{"compound": "Mg4SeTe3", "space_group": "R3m", "system": "(11-20) surface, 8.9 Å film", "method": "HSE06", "computed E_gap [eV]": 3.35}
{"compound": "Hf6ZrCN6", "space_group": "Cm", "system": "P substituting for N (site 2 of 6), 1 in 18", "method": "PBEsol", "electronic DOS in a window of about ±0.4 eV centered on the Fermi energy [states/eV per atom]": 0.281}
{"compound": "Sc4CBiPb", "space_group": "Cmcm", "method": "PBEsol", "remark": "doubtful: it relaxed to a cell whose proportions differ from the given one's by over 8%", "enthalpy of formation [eV per atom]": -0.74}
{"compound": "CrN", "space_group": "I4/mmm", "method": "HISS", "electronic DOS in a window of about ±0.4 eV centered on the Fermi energy [states/eV per atom]": 0.000, "max. atomic spin moment ms [μ_B]": 2.585, "observed": "CrN (orthorhombic antiferromagnetic, Pnma): ordered moment 2.36 μB (for Cr, neutron diffraction)"}